Compound & Space group & System & Functional & Remark & Result & measured \\
\hline
ordered ZrGe$_{0.125}$Si$_{0.875}$ & P$\bar{1}$ & - & r²SCAN & - & E$_{form}$ -0.96 eV/atom & - \\
TiHfAs (001) surface & Pnma & - & r²SCAN & - & work function Φ 3.96 eV & - \\
ThGdTe$_{6}$ & Amm2 & - & r2SCAN+rVV10 & - & calculated energy band gap 0.00 eV & - \\
In4Sn3O12 & P-1 & - & r²SCAN & - & ρ 7.23 g/cm³; formation energy with respect to competing phases 39 meV atom⁻¹; cohesive energy 4.63 eV/atom & In4Sn3O12 (rhombohedral, R-3): density = 7.303 g/cm³ (calculated X-ray density, X-ray diffraction) \\
1T-hafnium(IV) sulfide & P$\bar{3}$m1 & W-on-Hf substitution & the study of a defect in HSE06 (with r2SCAN+rVV10's lattice and size correction) & - & donor ionisation energy E$_{C}$ − E$_{D}$ calculated with HSE06 1.16 eV; defect acceptor ionization energy E$_{A}$ − E$_{V}$ calculated with HSE06 1.11 eV & - \\
CdSb2 & I4122 & - & r2SCAN+rVV10 & - & degree of elongation of the equilibrium particle shape 1.16; particle flatness (Wulff model) 1; area fraction of the dominant facet family in the Wulff shape 63 %; weighted surface energy of the Wulff shape 0.499 J/m^2; E$_{form}$ (5 nm NP) 0.089 eV/atom; sphericity (Wulff construction) 0.95 & - \\
tetragonal titanium dodecaberyllide (101) surface & - & - & r²SCAN & on the first side of (101), next to Be and Ti & r2SCAN activation energy for dissociation of adsorbed H$_{2}$ 0.27 eV; E$_{ads}$(dissociated H$_{2}$, adjacent fragments, r2SCAN) -1.48 eV; r²SCAN transition state energy for dissociative chemisorption of H$_{2}$ -0.24 eV & - \\
Mg3(PO4)2 & R-3m & - & HSE & - & calculated smallest valence-to-conduction band separation at the same k-point 6.95 eV & - \\
HgAg$_{2}$GeSe$_{2}$S$_{2}$ & C2 & Ti-on-Ge substitution & the study of a defect (r2SCAN+rVV10, against HSE06's band edges) & - & defect formation energy for a midgap Fermi level, minimized over the allowed atomic chemical potentials 0.82 eV & - \\
Y$_{2}$TeSe$_{2}$ & Immm & - & r2SCAN+rVV10 & - & net magnetization 0.00 μ_B/atom & - \\
NiIr2F9 & P321 & - & r²SCAN & - & E$_{form}$ -1.72 eV/atom & - \\
ordered Nb$_{3}$Ga$_{0.25}$Al$_{0.75}$ & Pmmm & - & r²SCAN & - & γ (most stable face and termination) 2.01 J/m^2; work function of the most stable termination of the lowest-energy surface 4.25 eV & - \\
Ni$_{2}$La$_{2}$Si & Immm & - & r²SCAN & - & atomic volume 20.0 Å^3/atom & - \\
Ga$_{2}$Sr$_{3}$N$_{4}$ & Pnna & - & an estimate of Ce³⁺'s light (r2SCAN+U ΔSCF and a learned potential's force constants, scaled to measurement) & - & estimated Ce³⁺ 5d→4f emission energy 2.11 eV & - \\
LuSeBr & Pmmn & - & optB86b-vdW & - & net magnetization 0.00 μ_B/atom & - \\
KLiTe2 & C2 & - & HSE & - & calculated smallest valence-to-conduction band separation at the same k-point 1.14 eV; calculated band-gap energy (incl. SOC) 0.94 eV & - \\
PdZrSi & Pnma & - & r²SCAN & - & atomic volume 16.4 Å^3/atom & - \\
Mn$_{15}$Li$_{6}$O$_{32}$ & C2/m & - & r2SCAN+U & - & E$_{form}$ -1.97 eV/atom & - \\
Mg$_{5}$La$_{3}$ & Cmmm & - & r²SCAN & - & atomic volume 29.7 Å^3/atom & - \\
Ba$_{2}$MgB$_{2}$O$_{6}$ (0001) surface & R$\bar{3}$m & - & r²SCAN & - & γ$_{surf}$ 0.44 J/m^2 & - \\
cristobalite-type boron arsenate & - & - & DD-RSH-CAM & - & calculated band gap energy E$_{g}$ from DD-RSH-CAM 9.47 eV & - \\
CuMgAs (101) surface & Pnma & - & r2SCAN+rVV10 & - & γ$_{surf}$ 0.97 J/m^2 & - \\
Ag$_{3}$Er$_{2}$CsTe$_{5}$ & Cmcm & - & r2SCAN+rVV10 & - & atomic volume 30.5 Å^3/atom & volume = 30.75 Å³/atom (293 K, diffraction) \\
OsGe & P2$_{1}$3 & - & HSE & - & calculated smallest valence-to-conduction band separation at the same k-point 0.99 eV; calculated band-gap energy (incl. SOC) 0.54 eV & - \\